compound & space group & case & method & remark & result & measured \\
\hline
CdZn3O4 & Pm & substitutional silver impurity at the zinc site (site 2 of 3), at a (001) biaxial strain of -1.5% (ordered structure's axes), site fraction 1/12 & DFT (r2SCAN) & - & net spin moment of the cell 1 μB; largest spin moment on one atom 0.305 μB & - \\
IrO2 & P42/mnm & (001) surface, 4.7-Å-thick slab & DFT (PBE) & doubtful: it includes the strain energy of another functional's geometry & surface energy 2.57 J/m2 & - \\
SrTe & - & (110) film, about 9 Å thick, with Pb for the outermost Sr & DFT (PBE) & - & calculated band gap 0.81 eV & - \\
ZrNbZn2 & Amm2 & - & optB88-vdW & doubtful: it includes the strain energy of another functional's geometry & formation energy -0.06 eV/atom & - \\
CoNb3S6 & P6322 & - & LAK & doubtful: it includes the strain energy of another functional's geometry & formation energy -1.10 eV/atom & - \\
Sn2Si2CGe3 & Pm & - & LAK & doubtful: it includes the strain energy of another functional's geometry & formation energy 0.29 eV/atom & - \\
InAl3P4 & Cm & - & WC & - & calculated band gap 1.57 eV & - \\
PbGeS3 & P21/c & 2D sheet, 2L & rev-vdW-DF2 & - & cleavage energy 0.42 J/m2 & - \\
Remeika phase Ca3Rh4Sn13 & - & substitutional lead impurity at the tin site (12-fold site), 1 out of 26 & DFT (r2SCAN) & - & density of states within about 0.4 eV of the Fermi level 0.373 states/eV per atom & - \\
BiSbSe2Te & R3m & sheet, 2 layers & PBE+D3(BJ) & - & electron affinity 4.74 eV & - \\
Ti4CN3 & P4/mmm & (110) surface, 6.3-Å-thick slab & DFT (PBEsol) & - & surface energy 1.54 J/m2 & - \\
TaWMo2Se8 & Pmm2 & - & rVV10 & doubtful & density of states within about 0.4 eV of the Fermi level 0.257 states/eV per atom & - \\
tetrataenite (NiFe) & - & neutral oxygen in an interstitial position, 32-site supercell & DFT (r2SCAN) & - & density of states within about 0.4 eV of the Fermi level 0.604 states/eV per atom; spin polarisation near the Fermi level -57.08 %; net spin moment of the cell 57.28 μB; largest spin moment on one atom 2.961 μB & - \\
PbHfO3 & Pnma & - & DFT (PBEsol) & - & volume 13.6 Å³/atom & PbHfO3 (Pbam): volume 14.10 Å³/atom (100 K, diffraction) \\
ScSnSbTe4 & R3m & - & vdW-DF2 & - & hole mass (harmonic mean over directions) 0.241 m_e & - \\
SnS2 & - & 2D sheet & DFT (PBEsol) & - & ionization energy 6.75 eV & - \\
tetragonal BaO2 & I4/mmm & (001) surface, 6.8-Å-thick slab & DFT (PBEsol) & - & surface energy 0.29 J/m2 & - \\
Janus SnSSe & P3m1 & sheet, 2 layers & r2SCAN+rVV10 & doubtful & ionization energy 6.66 eV & - \\
Mo4S5Te3 & P3m1 & neutral S vacancy (site 4 of 5), 36-atom cell, from the pure elements & r2SCAN+D3(BJ) & - & formation energy 3.69 eV & - \\
Ba2YCu3O8 & P4/mmm & substitutional cesium impurity at the barium site, 1 out of 4 & SevenNet-0 (machine-learned potential) & - & substitution energy 5.19 eV & - \\
Ge2SiC & P3m1 & neutral Ge vacancy (next to 3 Ge and 1 Si), 32-atom cell & PBE+D3(BJ) & - & density of states within about 0.4 eV of the Fermi level 0.153 states/eV per atom & - \\
Ca3MnO4 & C2/m & (010) surface, 5.0-Å-thick slab & DFT (PBEsol) & doubtful & largest spin moment on one atom 3.425 μB & - \\
InGa2Al2AsP4 & Cm & - & MACE-MPA-0 (machine-learned potential) & - & longitudinal speed of sound in a polycrystal 6.010 km/s; transverse speed of sound in a polycrystal 3.254 km/s; elastic Debye temperature 383.5 K & - \\
tetragonal SrZrO3 & - & - & SevenNet-0+D3(BJ) (machine-learned potential) & - & volume 14.1 Å³/atom & SrZrO3 (Pnma): volume 13.79 Å³/atom (diffraction) \\